DFT results

Zr₈Rh (space group I4/mmm, tetragonal) by HSE06 => E_f -0.09 eV per atom
Sr₃WS₆ (space group C2/m, monoclinic) by WC (remark: doubtful: it includes the strain energy of another functional's geometry) => E_f -1.34 eV per atom
SiSb₄Se₇ (space group P3̄m1, trigonal) by vdW-DF3-opt2 => E_f -0.21 eV per atom
LiAu₂F₆ (space group P321, trigonal) by LAK (remark: doubtful: it includes the strain energy of another functional's geometry) => E_f -1.56 eV per atom
MgTiO3 (space group R32), R32 order with 12% unlike pairs by PBEsol => E_f -2.90 eV per atom [experiment: MgTiO3 (R-3): formation enthalpy = -3.26 eV/atom (298 K, Kubaschewski's thermochemical tables)]
CoCuAl (space group F4̄3m, cubic) by RPA@PBEsol (remark: doubtful: it includes the strain energy of another functional's geometry) => E_f 0.28 eV per atom
C₂₄H₁₅AsF₆O₈S₈ (space group P1̄, triclinic) by PBEsol+D3(BJ) (remark: doubtful: it includes the strain energy of another functional's geometry) => E_f -0.43 eV per atom
praseodymium orthogallate (space group Pm3̄m, cubic) by MACE-MPA-0 (machine-learned potential) => E_f -2.69 eV per atom
C₂H₆Ca (space group P2₁/c, monoclinic) by PET-OMat-S (machine-learned potential) (remark: doubtful: it includes the strain energy of another functional's geometry) => E_f -0.22 eV per atom
Ti4Mo3 (space group C2/m) by PET-OMat-S (machine-learned potential) => E_f -0.11 eV per atom
Au2Ga2S3Te (space group C2) by PBEsol => E_f -0.32 eV per atom
K₄HClBr₂ (space group P2/m, monoclinic) by r²SCAN-L => E_f -1.59 eV per atom
Ga₃PBi₂ (space group P4/mmm, tetragonal) by N12 => E_f 0.04 eV per atom
CrPt₉Cu₂ (space group P4/mmm, tetragonal) by LDA (remark: doubtful: it includes the strain energy of another functional's geometry) => E_f -0.13 eV per atom
CoPtNi₂Si₄ (space group Pm, monoclinic) by BLYP (remark: doubtful: it includes the strain energy of another functional's geometry) => E_f -0.31 eV per atom
Ti₄C₂PSe (space group P6̄m2, hexagonal) by BEEF-vdW => E_f -1.04 eV per atom
TiSn2Te6 (space group R-3) by LDA (remark: doubtful: it includes the strain energy of another functional's geometry) => E_f -0.26 eV per atom
Y₂S₂Te (space group Immm, orthorhombic) by PET-OMat-S (machine-learned potential) => E_f -1.90 eV per atom
AuCuO2 (space group R-3m) by MACE-MPA-0 (machine-learned potential) => E_f -0.18 eV per atom
SrPtAu₄ (space group P6̄m2, hexagonal) by HSE06 (remark: doubtful: it includes the strain energy of another functional's geometry) => E_f -0.48 eV per atom
YScTe (space group P4/nmm) by r2SCAN => E_f -1.02 eV per atom
MgTaRu₂ (space group Fm3̄m, cubic) by RPA@r²SCAN => E_f -0.33 eV per atom
C6H3I2NO3 (space group P-1) by SevenNet-l3i5 (machine-learned potential) (remark: doubtful: it includes the strain energy of another functional's geometry) => E_f -0.13 eV per atom
ScSbS (space group P4/nmm, tetragonal) by PBEsol => E_f -1.13 eV per atom
Ba3Ca2Nb4O15 (space group P3m1) by PBEsol => E_f -2.98 eV per atom
Hf₄N₅ (space group C2/m, monoclinic) by N12 (remark: doubtful: it includes the strain energy of another functional's geometry) => E_f -1.58 eV per atom
RbVS2 (space group R-3m) by PET-OMat-S (machine-learned potential) => E_f -0.96 eV per atom
Co2Rh3Al3 (space group P4/mmm) by SOGGA (remark: doubtful: it includes the strain energy of another functional's geometry) => E_f -0.58 eV per atom
SnPb4Se5 (space group R-3m) by r2SCAN => E_f -0.63 eV per atom
ordered ScTiP₀.₅Sb₀.₅ (space group I4mm, tetragonal) by HSE06 (remark: doubtful: it includes the strain energy of another functional's geometry) => E_f -0.97 eV per atom
Al₂In₂NPAs₂ (space group C2, monoclinic) by HSE06 (remark: doubtful: it includes the strain energy of another functional's geometry) => E_f -0.40 eV per atom
TaCu (space group Pm-3m) by HSE06 => E_f 0.22 eV per atom